Computed values

| Formula | Functional | Theoretical band gap [eV] | expt. |
|---|---|---|---|
| Aurivillius-phase barium bismuth niobate | GW (G₀W₀@r2SCAN) | 2.93 | band gap 3.3 eV (powder, UV-visible absorption edge) |